Calculated properties

According to DFT-HSE06, tetragonal Ba-In-Ga compound BaIn2Ga2 (space group I4/mmm, #139) (pressure: 2 GPa) (remark: without LO-TO splitting) has a maximum zone-center phonon frequency (no LO-TO splitting) of 226 cm-1.

At the DFT-r2SCAN level, tetragonal ordered Mg0.5Zn0.5O (space group I41/amd, #141) (-1.6% [001] uniaxial strain) shows a strain averaged over the two transverse directions of 0.534 %.

Measurements on unstrained YAlO3 (P63/mmc) find a volume of 12.34 Å³/atom (diffraction). According to DFT-PBEsol, YAlO3 (space group Imma) (-3% uniaxial strain along [100]) has an atomic volume of 10 Å^3/atom.

According to DFT-PBEsol, orthorhombic Ca4Au4Sb3As (space group Imm2, #44) has a formation enthalpy of -0.8 eV atom⁻¹.

According to HSE06+BSE, trigonal scandium indium aluminum oxide (ScInAl2O6) (space group P-3m1, #164) (pressure: 8 GPa) has a refractive index n at 589 nm with electron-hole interaction of 1.980.

At the HSEsol level, tetragonal Sc-Ru-Ag compound Sc3RuAg2 (space group P4/mmm, #123) shows a theoretical energy band gap of 0.0 eV.

According to DFT-r2SCAN, orthorhombic Al3GaC2O2 (space group Fmm2, #42) (+1.6% [010] uniaxial strain) has a maximum first-shell Ga–neighbour separation r_max of 1.906 Å and a strain averaged over the two transverse directions of -0.466 %.

According to optB86b-vdW, trigonal CdZn5S4Se2 (space group P3m1, #156) (remark: doubtful: it includes the strain energy of another functional's geometry) has a formation enthalpy of -0.8 eV atom⁻¹.

At the DFT-r2SCAN level, orthorhombic hafnium platinum germanide (HfPtGe) (space group Pnma, #62) shows a formation enthalpy of -1.0 eV atom⁻¹.

According to DFT-r2SCAN, cubic vanadium germanide (VGe) (space group P213, #198) (remark: without LO-TO splitting) has a maximum zone-center phonon frequency (no LO-TO splitting) of 336 cm-1.

At the DFT-r2SCAN level, tetragonal Zn4As2IBr (space group I-4, #82) (biaxially strained by +1.6% in the (100) plane, cell otherwise fixed) shows an average nearest-neighbor distance ⟨d_NN⟩ of 2.499 Å, a minimum first-shell distance around I of 2.881 Å and a maximum first-shell I–neighbour separation r_max of 2.886 Å.

According to DFT-PBEsol, orthorhombic lanthanum gallium selenide (LaGaSe2) (space group Pmn21, #31) has a theoretical min. direct gap of 1.534 eV.

At the DFT-PBEsol level, hexagonal rubidium sodium phosphide (Rb2NaP) (space group P63/mmc, #194) (biaxially strained by -1.5% in the (0001) plane) (remark: without LO-TO splitting) shows a maximum zone-center phonon frequency (no LO-TO splitting) of 185 cm-1.

At the DFT-HSE06 level, monoclinic zirconium molybdenum silicide (ZrMoSi2) (space group P21/m, #11) shows an atomic volume of 16 Å^3/atom.

According to r2SCAN+rVV10+SOC, monoclinic copper zirconium telluride (Cu2ZrTe3) (space group C2/m, #12) has a theoretical energy band gap of 0.0 eV.

According to DFT-HSE06, trigonal Ca-Mn-Bi compound CaMn2Bi2 (space group P-3m1, #164) (remark: not the ground state) has a softest optical mode frequency at q = 0 (negative if unstable) of 51.45 cm-1.